Calculations on the monoclinic silica (010) surface (Cc) (13.2 Å slab) with HSE06@PBE yield a theoretical smallest valence-to-conduction band gap at the same k-point of 3.526 eV. Experiment gives bulk SiO2 (P42/mnm) an optical gap of 8.75 eV (single crystal, 290 K, optical absorption threshold).
With hybrid DFT (HSE06), we obtain for a two-dimensional (2D) nanosheet of monoclinic Bi4Sb2Te9 (C2/m) (2-layer) a theoretical smallest valence-to-conduction band gap at the same k-point of 0.892 eV.
Calculations on monoclinic In3Ga3Se2Te4 (Cm) with HSE06@PBE yield a theoretical smallest valence-to-conduction band gap at the same k-point of 1.152 eV.
Calculations on the (010) surface of TiSnO4 (Cmmm) (13.3 Å film) with DFT-LDA yield a theoretical smallest valence-to-conduction band gap at the same k-point of 1.846 eV.